vdW-DF3-opt2 gives alpha-TiAu a volume of 16.7 Å³/atom. Experimentally, TiAu (Pm-3m) has a volume of 17.23 Å³/atom (diffraction).
DFT (r2SCAN) gives FeOCl in Pmmn, No. 59 a lattice constant a of 3.326 Å, a lattice constant b of 3.736 Å and a lattice constant c of 8.153 Å. As measured, FeOCl (Pmmn) has a = 3.79 Å (on the paper's own axes).
r2SCAN+rVV10 gives Ni2ZrSn in Fm-3m, No. 225 a formation energy of -0.52 eV/atom.
DFT (r2SCAN) gives C15 YAl2 an elastic constant C33 of 189 GPa, an elastic constant C44 of 62.9 GPa and an elastic constant C66 of 62.9 GPa.
hybrid DFT (HSE06) gives CdI2-type TiCl2 in P-3m1 a calculated band gap of 2.67 eV.
optB86b-vdW gives Ba2ZnV2O8 in P21/c a calculated band gap of 3.44 eV.
LAK gives La2O2(SO4) in C2/c a volume of 14.0 Å³/atom.
vdW-DF2 gives cubic RbBH4 in F-43m an isotropic shear modulus of 8.07 GPa, an isotropic Young's modulus of 20.5 GPa, an isotropic Poisson's ratio of 0.270, an elastic constant C11 of 36.0 GPa, an elastic constant C12 of 4.3 GPa and an elastic constant C13 of 4.3 GPa.
BEEF-vdW predicts that La3Ni in Pnma has a lattice constant a of 7.225 Å, a lattice constant b of 10.276 Å and a lattice constant c of 6.635 Å.
DD-RSH-CAM with spin-orbit coupling gives Pb5S2I6 in C2/m, No. 12 (geometry: r2SCAN-rVV10) a calculated band gap of 2.26 eV. Experiment gives it a band gap of 1.73 eV (diffuse reflectance).
rev-vdW-DF2 predicts that rock-salt CaSe in Fm-3m has a formation energy of -2.11 eV/atom. In the lab, it shows a formation enthalpy of -368.2 kJ/mol (B1, 298.15 K).
r2SCANh predicts that EuO in Fm-3m, No. 225 has a lattice constant a of 5.080 Å. As measured, it has a = 5.141 Å.
PBE+D3 predicts that B3 AlAs has a lattice constant a of 5.665 Å. In experiments on it, a = 5.66 Å (cubic, single crystal, 300 K).
TASK predicts that CsGdHgSe3 in Cmcm, No. 63 (geometry: r2SCAN-rVV10) has a calculated least direct gap of 2.47 eV. In experiments on it, the band gap is 2.54 eV (orthorhombic, single crystal, (010) face).
BLYP predicts that CdCl2 in R-3m (remark: it relaxed far from the starting structure; the highest polar mode's) has a TO phonon at Γ of 202 cm⁻¹.
hybrid DFT (HSE06) predicts that Ba2BiInS5 in Cmc21, No. 36 (geometry: r2SCAN-rVV10) has a calculated band gap of 2.27 eV. In experiments on it, the band gap is 1.55 eV.